DFT results

[HSE03] tetragonal beryllium copper chloride (BeCu2Cl4) (I-42m), at a pressure of 8 GPa: calculated energy gap = 4.0 eV
[PET-MAD-S 1.6 (machine-learned potential)] tetragonal barium strontium hafnium oxide (Ba2SrHf2O7) (I4/mmm): lowest zone-center optical phonon frequency (negative if imaginary) = 36.07 cm^-1
[LAK] La3AlC (Pm-3m): DOS within ~0.2 eV of E_F = 0.458 states/eV per atom
[PET-OMat-S (machine-learned potential)] orthorhombic Ta2Ti2CN (Imm2): G_VRH = 66.79 GPa, polycrystalline Young's modulus (Hill) = 177.9 GPa, Poisson's ratio (Voigt–Reuss–Hill average) = 0.332, polycrystalline P-wave velocity = 5.180 km/s, transverse sound velocity v_t of the polycrystalline aggregate = 2.601 km/s, Debye characteristic temperature from elastic data = 364.2 K
[DFT (r2SCAN)] triclinic calcium lead gallium oxide (CaPb3Ga4O10) (P1): volume per atom = 13 Å^3/atom
[DFT-LDA] KRbAuBr3Cl (Pm): DOS within ~0.4 eV of E_F = 0.269 states/eV per atom
[DFT (PBEsol)] monoclinic Nb2Co3Pd intermetallic (C2): DOS within ~0.4 eV of E_F = 1.248 states/eV per atom, spin polarization near the Fermi level = -35.66 %, G_VRH = 64.41 GPa, polycrystalline Young's modulus (Hill) = 175.5 GPa, Γ-point frequency of the computational cell's topmost phonon branch = 270.6 cm^-1, max. atomic spin moment m_s = 0.982 μ_B
[r2SCAN-L] BeAuVO4 (I-4) (remark: doubtful): average electron effective mass = 1.23 m_e
[OFR2] rhombohedral scandium gallium aluminum nitride (ScGa2AlN4) (R-3m): average electron effective mass = 0.54 m_e
[DD-r2SCANH] LiTlCl2 (Cmcm): calculated energy gap = 5.4 eV
[DFT (r2SCAN)] tetragonal CaZn2Al2 intermetallic (P4/mmm): E_f = -0.3 eV/atom
[DD-r2SCANH] monoclinic Ag2Au2SnPbO4 (C2), (001) in-plane biaxial strain of +1%: calculated lowest direct band-gap energy E_dir = 2.067 eV
[SCAN] tetragonal Sc3RuPt2 intermetallic (P4/mmm): DOS within ~0.2 eV of E_F = 0.314 states/eV per atom
[PET-OMat-S (machine-learned potential)] tetragonal BaSrCa2Li intermetallic (P4/mmm) (remark: without LO-TO splitting): top zone-centre optical mode = 307 cm^-1
[DFT (PBEsol)] hexagonal copper aluminum sulfide (CuAlS2) (P63/mmc), -1.2% uniaxial strain parallel to [11-20]: calculated lowest direct band-gap energy E_dir = 1.482 eV [measured: unstrained CuAlS2 (I-42d): band gap = 3.5 eV (optical absorption and thermoreflectance)]
[r2SCAN+D4] monoclinic CsRbCdZn2O4 (Cm) (remark: doubtful: it includes the strain energy of another functional's geometry): E_f = -1.5 eV/atom
[r2SCAN+rVV10] zinc-blende CdTe (F-43m), +2.25% shear strain between [110] and [001]: total energy per atom referenced to zero strain = 1.075 meV per atom, τ_shear = 0.435 GPa
[DFT-LDA] tetragonal CuZnHgBTe4 (I-4) (remark: without LO-TO splitting): top zone-centre optical mode = 540 cm^-1
[DFT-LDA] rhombohedral Rb3Al2GaBi3H3 (R3), uniaxially strained by +3% along [1-100], zero transverse strain (remark: doubtful: the gap is so narrow that the bands may be crossed or inverted): calculated energy gap = 0.1 eV
[DFT (r2SCAN)] rhombohedral potassium sodium bismuth bromide (KNa2BiBr6) (R3): low-frequency dielectric constant = 8
[PET-OMat-S (machine-learned potential)] rhombohedral Al2CO (R-3m) (remark: without LO-TO splitting): top zone-centre optical mode = 735 cm^-1
[hybrid DFT (HSE06)] monoclinic gallium niobium oxide (GaNbO4) (C2/m): calculated lowest direct band-gap energy E_dir = 5.427 eV
[DFT (PBEsol)] monoclinic SiGeN2O (P21): Γ-point frequency of the computational cell's topmost phonon branch = 982.5 cm^-1, enthalpy of mixing ΔH_mix from the Cmc21 end members Si2N2O and Ge2N2O = 2.519 meV per atom
[hybrid DFT (HSE06)] tetragonal Zn2AgGa intermetallic (P4/mmm): calculated energy gap = 0.0 eV
[TASK] rhombohedral scandium indium sulfide (ScInS2) (R-3m): hole effective mass (harmonic mean over directions) = 0.278 m_e
[vdW-DF2] orthorhombic scandium gallium aluminum nitride (ScGaAl2N4) (Pmm2), (001) in-plane biaxial strain of +1.5%: volume per atom = 13 Å^3/atom
[HISS] monoclinic La6As2SbBi3 (C2/m): calculated energy gap = 0.0 eV
[DFT (PBEsol)] tetragonal ScZrGa intermetallic (P4/nmm): ρ_0λ within the basal plane = 14.82 10⁻¹⁶ Ω m², out-of-plane (c-axis) ρλ product = 45.22 10⁻¹⁶ Ω m², Poisson's ratio (Voigt–Reuss–Hill average) = 0.285, polycrystalline P-wave velocity = 5.135 km/s, transverse sound velocity v_t of the polycrystalline aggregate = 2.817 km/s, Debye characteristic temperature from elastic data = 345.1 K
[GFN1-xTB (tight binding)] cubic BAs (F-43m), (110) in-plane biaxial strain of -1%: calculated lowest direct band-gap energy E_dir = 3.417 eV [measured: unstrained BAs (F-43m): smallest direct gap = 4.12 eV (298 K, ellipsometry)]
[PET-OMAD-S (machine-learned potential)] rhombohedral ordered InP0.25Sb0.75 (R3m): E_f = -0.1 eV/atom
[SCAN+rVV10] Ba3GaO5 (I4/mcm): E_f = -2.6 eV/atom
[SOGGA11] zinc-blende MgSe, (001) in-plane biaxial strain of -0.8% (remark: doubtful: the cells may be in different spin or electronic states, so their differences needn't come from the stated change): calculated lowest direct band-gap energy E_dir = 2.997 eV [measured: unstrained MgSe (zincblende, F-43m): band gap = 4.0 eV]